Computed values

DFT-r2SCAN predicts that Au2Cu2TiS4 (space group I-42m) has an orientationally averaged effective hole mass (harmonic average) of 0.991 m₀. DFT-r2SCAN gives AlInO2 (space group I4mm) (+2% uniaxial strain along [110]) a calculated minimum direct band gap of 2.826 eV. WC predicts that SnCuPd2 (space group I4/mmm, No. 139) ((010) biaxial strain, ε = -3%) has an electronic DOS in a window of about ±0.2 eV centered on the Fermi energy of 0.355 states/eV per atom and a Fermi velocity averaged over the Fermi surface of 8.737 10⁵ m/s. SevenNet-0 (machine-learned potential) gives Ga3V (space group I4/mmm, No. 139) a ΔE_f of -0.1 eV/atom. M08-HX gives double perovskite strontium aluminum niobate ([111] axis strained by +4.5%, remaining dimensions unchanged) a calculated minimum direct band gap of 7.427 eV. HSE12 predicts that W3TiCN3 (space group P-6m2, No. 187) has a calculated bandgap of 0.0 eV. DFT-r2SCAN predicts that Zn3MgSeTe2S (space group Pm, No. 6) has an orientationally averaged effective hole mass (harmonic average) of 0.315 m₀. DFT-r2SCAN predicts that GaRu2Ti3 (space group P4/mmm, No. 123) (lattice fixed to that of Ti3Fe2Ga) has a calculated bandgap of 0.0 eV. DD-RSH-CAM predicts that monoclinic digallium triselenide ((010) in-plane biaxial strain of +4.5%, no out-of-plane cell relaxation) has a calculated bandgap of 2.2 eV. In the lab, unstrained Ga2Se3 (β, Cc) shows a band gap of 2.04 eV (77 K, indirect, electroabsorption). SevenNet-l3i5 (machine-learned potential) predicts that hafnon (hafnium orthosilicate) (uniaxially strained by +1% along [001]) has a volume per atom of 11 Å3/atom. When unstrained HfSiO4 (I41/amd) is measured, the volume is 10.73 Å³/atom (diffraction). PET-OMat-S (machine-learned potential) predicts that BiLi2NaI6 (space group R3, No. 146) ((0001) biaxial strain, ε = +1.5%) has a volume per atom of 37 Å3/atom. v2-sregTM gives Ni4CaO8 (space group R-3m, No. 166) (uniaxially strained by -1.5% along [0001]) an electronic DOS in a window of about ±0.4 eV centered on the Fermi energy of 0.431 states/eV per atom, a spin polarisation near the Fermi level of 28.75 % and a highest spin magnetic moment among all atomic sites of 1.531 μB. PET-OMat-S (machine-learned potential) gives GaIn5P5As (space group P3m1, No. 156) a C44 of 27.57 GPa, a Hill-averaged Poisson ratio of 0.272, a Vickers hardness predicted by an empirical model of 4.719 GPa, a longitudinal wave velocity of the polycrystalline aggregate of 4.633 km s⁻¹, a v_t (polycrystal) of 2.594 km s⁻¹ and a Debye characteristic temperature from elastic data of 290.1 K. DFT-r2SCAN gives TaAl3O7 (space group C2221, No. 20) (remark: without LO-TO splitting) a top zone-centre optical mode of 993 cm^-1. DFT-PBEsol predicts that In2Sr2O5 (space group I-42m, No. 121) has a C13 of 104.1 GPa, a C33 of 149.5 GPa, a C44 of 47.18 GPa, a Hill-averaged Poisson ratio of 0.359, a longitudinal wave velocity of the polycrystalline aggregate of 5.195 km s⁻¹ and a v_t (polycrystal) of 2.438 km s⁻¹. SevenNet-0 (machine-learned potential) predicts that AlZnZr2 (space group Pmmm, No. 47) has a lowest optical phonon frequency at Γ (imaginary shown as negative) of 82.65 cm^-1. MACE-MPA-0 (machine-learned potential) gives Ru3Zn (space group P4/mmm) a volume per atom of 14 Å3/atom. PBE0 gives CoC2N2S2 (space group C2/m, No. 12) (remark: doubtful: the run may have ended in a false, metastable or unconverged electronic or spin state) a highest spin magnetic moment among all atomic sites of 0.902 μB. As measured, it has an ordered moment of 3.02 μB (for Co, at 1.5 K, by neutron diffraction, on a powder). DFT-r2SCAN predicts that AlB3P2Sb2 (space group Cmm2, No. 35) has a volume per atom of 17 Å3/atom. CHGNet 0.3.0 (machine-learned potential) predicts that Ga2AlP3 (space group P3m1) (+2% biaxial strain in the (0001) plane) has a volume per atom of 21 Å3/atom. SevenNet-0 (machine-learned potential) predicts that Pd5GeP (space group P4/mmm, No. 123) has a G_VRH of 35.25 GPa, an E_VRH of 98.64 GPa, a C11 of 202.6 GPa, a C12 of 149.1 GPa, a C13 of 137.5 GPa and a C33 of 210.7 GPa. MACE-MPA-0 (machine-learned potential) gives Al3GaPSb3 (space group Amm2) a v_t (polycrystal) of 2.566 km s⁻¹ and a Debye characteristic temperature from elastic data of 282.6 K. MACE-MPA-0 (machine-learned potential) predicts that Zn3Be2Se5 (space group R3m, No. 160) has a lowest optical phonon frequency at Γ (imaginary shown as negative) of 40.52 cm^-1. DFT-r2SCAN gives Al6PSb5 (space group Pmm2) a conduction-band effective mass of 0.28 m₀.